DFT results

1. AlB2-type yttrium diboride (P6/mmm, #191), under 8 GPa: PET-OMAD-S (machine-learned potential) V/N 11 Å^3/atom; vs experiment: YB2 (P6/mmm) at ambient pressure: volume = 11.98 Å³/atom (diffraction)